Calculated properties

Q: What does HSE06+D3(BJ) give for rhombohedral WSSe (space group R3m, no. 160) (at 4 GPa)?
A: The calculated smallest direct gap is 2.331 eV.
Experiment gives WSSe (alloy, P63/mmc) an optical gap of 1.77 eV (1 layer, micro-photoluminescence peak).